We ran MS2 on zircon-type HoVO$_4$ and found that its bulk modulus B$_0$ is 145 GPa. As measured, it has a bulk modulus of 143 GPa (powder, high-pressure X-ray diffraction in argon).

We ran r²SCAN+D3 on CuAs2O4 [P42/mbc] and found that its bulk modulus B$_0$ is 42 GPa.

We ran HSE06+D3 on Ti$_3$SiC$_2$ MAX phase and found that its bulk modulus B$_0$ is 225 GPa. In the lab, it shows a bulk modulus of 206 GPa (diamond-anvil cell XRD).

We ran rVV10 on L12 NbRh$_3$ and found that its bulk modulus B$_0$ is 241 GPa.

When hcp Tm [P63/mmc] is calculated with revTPSS, the bulk modulus B$_0$ is 48 GPa. When it is measured, the bulk modulus is 44.5 GPa (hcp, 300 K).

When CaTiSiO$_5$ [C2/c, No. 15] is calculated with r²SCAN+rVV10, Reuss's bound, as under hydrostatic pressure, the bulk modulus B$_0$ is 135 GPa. Experiment gives it a bulk modulus of 131.4 GPa (titanite structure, A2/a, isothermal, high-pressure phase, fit to data above 3.6 GPa, K' fixed at 4, high-pressure X-ray diffraction).

When L12 Zr$_3$Al is calculated with revTPSS, the bulk modulus B$_0$ is 107 GPa.

When ZnWO4 [P2/c] is calculated with LAK, the bulk modulus B$_0$ is 151 GPa. As measured, it has a bulk modulus of 153 GPa (ultrasonic velocities).

When monoclinic MgWO$_4$ is calculated with LAK, the bulk modulus B$_0$ is 152 GPa. When it is measured, the bulk modulus is 144 GPa (single crystal, high-pressure single-crystal diffraction of Macavei and Schulz).

We ran LDA on LiIn [Fd$\bar{3}$m, No. 227] and found that its bulk modulus B$_0$ is 44 GPa. As measured, it has a bulk modulus of 39 GPa (NaTl type).

We ran BLYP on rock-salt PbSe [Fm-3m] and found that its bulk modulus B$_0$ is 40 GPa. As measured, PbSe (Fm-3m) has a bulk modulus of 47.9 GPa (rock salt, 298 K, high-pressure neutron powder diffraction).

When chalcopyrite CuAlS$_2$ is calculated with revTPSS, the bulk modulus B$_0$ is 85 GPa. As measured, it has a bulk modulus of 94 GPa (chalcopyrite).

When Cs$_2$KMnF$_6$ [Fm$\bar{3}$m, No. 225] is calculated with PBE0, the bulk modulus B$_0$ is 34 GPa.

We ran PBE+U on zircon GdVO$_4$ and found that its bulk modulus B$_0$ is 119 GPa. In the lab, it shows a bulk modulus of 114.6 GPa (powder, ultrasonic measurements).

When orthorhombic LaGaO$_3$ is calculated with r²SCAN0, the bulk modulus B$_0$ is 194 GPa. As measured, it has a bulk modulus of 172 GPa (isothermal equation of state from diffraction to 2.2 GPa).

When CsCl-type CsBr [Pm$\bar{3}$m, No. 221] is calculated with HSE06, the bulk modulus B$_0$ is 13 GPa. Experimentally, it has a bulk modulus of 15.93 GPa (cesium chloride, single crystal, from stiffness constants).

When dolomite CaMg(CO$_3$)$_2$ is calculated with revPBE+D3, the bulk modulus B$_0$ is 90 GPa. Experimentally, it has a bulk modulus of 94 GPa (dolomite).

We ran BLYP on W and found that its bulk modulus B$_0$ is 278 GPa. Experimentally, it has a bulk modulus of 310 GPa (bcc).

When cubic BaSnO$_3$ is calculated with r²SCANh, the bulk modulus B$_0$ is 165 GPa. In experiments on BaSnO3 (Pm-3m), the bulk modulus is 178 GPa (cubic perovskite, powder, high-pressure x-ray diffraction).

When Li2O [Fm-3m] is calculated with revPBE, the bulk modulus B$_0$ is 73 GPa. As measured, it has a bulk modulus of 82 GPa (300 K, from elastic constants by inelastic neutron scattering).

We ran PBE+D3 on Zr$_2$InC MAX phase [P6$_3$/mmc, No. 194] and found that its bulk modulus B$_0$ is 128 GPa. As measured, it has a bulk modulus of 127 GPa (MAX phase).

We ran AM05, Reuss's bound, as under hydrostatic pressure on α-BiB3O6 [C2] (remark: it relaxed far from the starting structure) and found that its bulk modulus B$_0$ is 28 GPa. When it is measured, the bulk modulus is 38 GPa (high-pressure powder XRD).

We ran PBEsol on hexagonal close-packed Lu and found that its bulk modulus B$_0$ is 51 GPa. In the lab, it shows a bulk modulus of 47.6 GPa (hcp, 300 K).

When NiO [Fm$\bar{3}$m, No. 225] is calculated with r²SCAN, the bulk modulus B$_0$ is 218 GPa. As measured, NiO (Fm-3m) has a bulk modulus of 195 GPa (bunsenite, adiabatic, compression data refitted with Birch-Murnaghan equation).

We ran r²SCAN0 on KPb$_2$Cl$_5$ [P2$_1$/c, No. 14] (remark: it relaxed far from the starting structure) and found that its bulk modulus B$_0$ is 24 GPa.

When rock-salt NaF [Fm-3m] is calculated with BLYP, the bulk modulus B$_0$ is 44 GPa. Measurements on it find a bulk modulus of 46.5 GPa (NaCl structure, 298 K, adiabatic).

When α-Sn [Fd$\bar{3}$m, No. 227] is calculated with r²SCAN+rVV10, the bulk modulus B$_0$ is 45 GPa. Measurements on it find a bulk modulus of 43 GPa (diamond cubic (alpha)).

We ran r²SCANh, Reuss's bound, as under hydrostatic pressure on CuSe$_3$Br [Pmna, No. 53] and found that its bulk modulus B$_0$ is 16 GPa.

When GdAlO3 perovskite [Pnma] is calculated with r²SCAN+rVV10, the bulk modulus B$_0$ is 208 GPa. Experiment gives it a bulk modulus of 203 GPa (perovskite, adiabatic aggregate value).

We ran optB88-vdW on NdScO$_3$ [Pnma, No. 62] and found that its bulk modulus B$_0$ is 167 GPa.

When cubic Laves phase HfV$_2$ is calculated with r²SCAN, the bulk modulus B$_0$ is 119 GPa. In experiments on it, the bulk modulus is 117 GPa (sound velocity).

We ran r²SCAN+D4 on CdSiP$_2$ chalcopyrite and found that its bulk modulus B$_0$ is 85 GPa. Experimentally, it has a bulk modulus of 97 GPa (chalcopyrite).